DFT results

At the HISS level, SrZnSi (P63/mmc) (on the lattice of BaZnSi) shows a calculated band gap Eg of 0.0 eV.
At the HSE12 level, Ge4C (R3m) (+1% biaxial strain in the (0001) plane) (remark: doubtful) shows a calculated band gap Eg of 0.2 eV.
According to HSE06, rhombohedral Na₄ZnAs₂ (sodium zinc arsenide) (R3̄m) has a calculated band gap Eg of 1.2 eV.
According to SCAN0, trigonal HfSnS₄ (hafnium tin sulfide) (P3m1) (+4.5% [11̄00] uniaxial strain) has a calculated band gap Eg of 2.8 eV.
According to HSE06, hexagonal Zn₃SiAl (P6₃mc) (in the unit cell of Zn₃GaAl) has a calculated band gap Eg of 0.0 eV.
At the HSE06 level, LaAuSi (Pmmm) (on the lattice of LaZnSi) shows a calculated band gap Eg of 0.0 eV.
According to mTASK, GaAl2N3 (I4/mmm) (+0.8% biaxial strain in the (001) plane) has a calculated band gap Eg of 4.2 eV. Measurements on GaAl2N3 (alloy, P63mc) find a band gap of 4.87 eV (film, optical transmittance and reflectance).
At the BLYP+D3(BJ) level, tetragonal InGa₂Al₂As₅ (indium gallium aluminum arsenide) (I4̄m2) shows a calculated band gap Eg of 0.7 eV.
At the HSE06+D3(BJ) level, Nb3MoS8 (R3m) (+3% biaxial strain in the (0001) plane, other dimensions held) shows a calculated band gap Eg of 0.0 eV.
At the HSEsol level, LiInS2 (P-4m2) shows a calculated band gap Eg of 2.9 eV. In experiments on LiInS2 (Pna21), the band gap is 3.57 eV (298 K).
At the HISS+SOC level, ZrMoN2 (Pmmn) shows a calculated band gap Eg of 0.0 eV.
At the vdW-DF-cx level, Hf3AuCu2 (P4/mmm) shows a calculated band gap Eg of 0.0 eV.